Simulation summary

Crystal  Space group  Method  Remark  Result  experiment
InF (indium monofluoride)  Pbcm, #57  r2SCAN+rVV10  -  gap slope with pressure -230 meV/GPa; calculated gap slope with log volume 4.72 eV; calculated least direct gap slope with log volume 5.52 eV; hydrostatic bulk modulus 20.5 GPa  -
Tb7RhI12  R-3, #148  r2SCAN+rVV10  4f levels left out  gap slope with pressure -136 meV/GPa; calculated gap slope with log volume 2.58 eV; hydrostatic bulk modulus 19.0 GPa  -
C4H5ON2I  P-1, #2  r2SCAN+rVV10  -  gap slope with pressure -58.1 meV/GPa; calculated gap slope with log volume 0.66 eV; calculated least direct gap slope with log volume 0.44 eV; hydrostatic bulk modulus 11.3 GPa  -
C2H3CdCl2N3S  P21/c, #14  r2SCAN+rVV10  -  gap slope with pressure -76.4 meV/GPa; calculated gap slope with log volume 1.35 eV; calculated least direct gap slope with log volume 1.39 eV; hydrostatic bulk modulus 17.7 GPa  -
Cd4Al6O12Te  I-43m, #217  DFT (r2SCAN)  -  gap slope with pressure 51.7 meV/GPa; calculated gap slope with log volume -5.54 eV; calculated least direct gap slope with log volume -5.68 eV; hydrostatic bulk modulus 107 GPa  -
La2Ag2O2TeS  P4mm, #99  DFT (r2SCAN)  -  gap slope with pressure 40.8 meV/GPa; calculated gap slope with log volume -2.91 eV; calculated least direct gap slope with log volume -2.91 eV; hydrostatic bulk modulus 71.4 GPa  -
KNaLiPS4  I-4, #82  DFT (r2SCAN)  -  gap slope with pressure -30.7 meV/GPa; calculated gap slope with log volume 0.85 eV; calculated least direct gap slope with log volume 0.85 eV; hydrostatic bulk modulus 27.7 GPa  -
Ba3LaNb3O12  R3m, #160  DFT (r2SCAN)  -  gap slope with pressure 14.9 meV/GPa; calculated gap slope with log volume -1.90 eV; calculated least direct gap slope with log volume -1.90 eV; hydrostatic bulk modulus 127 GPa  -
Ca3P2F  C2/c, #15  DFT (r2SCAN)  -  gap slope with pressure -27.1 meV/GPa; calculated gap slope with log volume 1.22 eV; calculated least direct gap slope with log volume 0.91 eV; hydrostatic bulk modulus 45.2 GPa  -
Ba3Ga2N4  Pnna, #52  DFT (r2SCAN)  -  gap slope with pressure 40.7 meV/GPa; calculated gap slope with log volume -3.22 eV; calculated least direct gap slope with log volume -3.87 eV; hydrostatic bulk modulus 79.2 GPa  -
CuGe12Si16P3  P1, #1  DFT (r2SCAN)  -  gap slope with pressure 5.1 meV/GPa; calculated gap slope with log volume -0.44 eV; calculated least direct gap slope with log volume -2.43 eV; hydrostatic bulk modulus 85.9 GPa  -
CoSn3(PO4)4  Pm, #6  r2SCAN+U  -  gap slope with pressure -40.9 meV/GPa; calculated gap slope with log volume 1.42 eV; calculated least direct gap slope with log volume 1.58 eV; log moment slope with log volume 0.00; hydrostatic bulk modulus 34.7 GPa  -
Ba2Pd(AsO4)2  C2/m, #12  DFT (r2SCAN)  -  gap slope with pressure 19.7 meV/GPa; calculated gap slope with log volume -1.10 eV; calculated least direct gap slope with log volume -1.10 eV; hydrostatic bulk modulus 55.9 GPa  -
Na2MgSiO4  Pna21  DFT (r2SCAN)  -  gap slope with pressure 77.8 meV/GPa; calculated gap slope with log volume -5.92 eV; calculated least direct gap slope with log volume -5.59 eV; hydrostatic bulk modulus 76.1 GPa  -
CaN  C2/m, #12  DFT (r2SCAN)  -  gap slope with pressure -16.3 meV/GPa; calculated gap slope with log volume 0.86 eV; calculated least direct gap slope with log volume 0.86 eV; log moment slope with log volume 0.28; hydrostatic bulk modulus 52.7 GPa  -
C6H4N2S3  Cc, #9  r2SCAN+rVV10  -  gap slope with pressure -40.0 meV/GPa; calculated gap slope with log volume 0.50 eV; calculated least direct gap slope with log volume 0.44 eV; hydrostatic bulk modulus 12.5 GPa  -
tetragonal β-bismuth trioxide  -  DFT (r2SCAN)  -  gap slope with pressure -77.9 meV/GPa; calculated gap slope with log volume 2.71 eV; calculated least direct gap slope with log volume 2.71 eV; hydrostatic bulk modulus 34.8 GPa  bulk modulus 38 GPa (powder, synchrotron X-ray diffraction in a diamond anvil cell)
La3Re2O10  C2/m, #12  DFT (r2SCAN)  -  gap slope with pressure 0.5 meV/GPa; calculated gap slope with log volume -0.06 eV; calculated least direct gap slope with log volume 0.36 eV; log moment slope with log volume 0.22; hydrostatic bulk modulus 128 GPa  -
CoAl2S4  Fd-3m, #227  DFT (r2SCAN)  -  gap slope with pressure -29.8 meV/GPa; calculated gap slope with log volume 2.79 eV; calculated least direct gap slope with log volume 2.66 eV; log moment slope with log volume 0.18; hydrostatic bulk modulus 93.3 GPa  -
Ag3Mg2F7  I4/mmm  DFT (r2SCAN)  -  gap slope with pressure -0.5 meV/GPa; calculated gap slope with log volume 0.04 eV; calculated least direct gap slope with log volume -0.32 eV; hydrostatic bulk modulus 85.0 GPa  -
Tl2BaCr2O8  R-3m  DFT (r2SCAN)  -  gap slope with pressure -138 meV/GPa; calculated gap slope with log volume 5.96 eV; calculated least direct gap slope with log volume 5.71 eV; hydrostatic bulk modulus 43.1 GPa  -
BaLa4Cr4TiO15  Cmmm, #65  r2SCAN+U  -  gap slope with pressure -6.2 meV/GPa; calculated gap slope with log volume 1.22 eV; log moment slope with log volume 0.23; hydrostatic bulk modulus 195 GPa  -
Ba(IO3)2  C2/c  DFT (r2SCAN)  -  gap slope with pressure -65.6 meV/GPa; calculated gap slope with log volume 1.50 eV; calculated least direct gap slope with log volume 1.22 eV; hydrostatic bulk modulus 22.8 GPa  -
GaAlN2  Pmc21  DFT (r2SCAN)  -  gap slope with pressure 39.1 meV/GPa; calculated gap slope with log volume -7.98 eV; calculated least direct gap slope with log volume -7.98 eV; hydrostatic bulk modulus 204 GPa  Al0.5Ga0.5N (alloy, P63mc): pressure slope of the gap 40 meV/GPa